Simulation summary

ordered Sn0.5Si0.5O2 in #31, -0.5% biaxial strain in the (001) plane by vdW-DF-C09 -> cell volume per atom 10 A^3/atom
CuPt-ordered In0.5Al0.5P in #160 by MS2 -> cell volume per atom 23 A^3/atom
Cu2ZnSnS3Se in #1, +1.2% uniaxial strain along [010] by PBEsol -> cell volume per atom 20 A^3/atom
Fe in #139, -0.5% biaxial strain in the (001) plane by PBE -> cell volume per atom 11 A^3/atom; vs measured: unstrained Fe (Im-3m): volume = 11.78 Å³/atom (diffraction)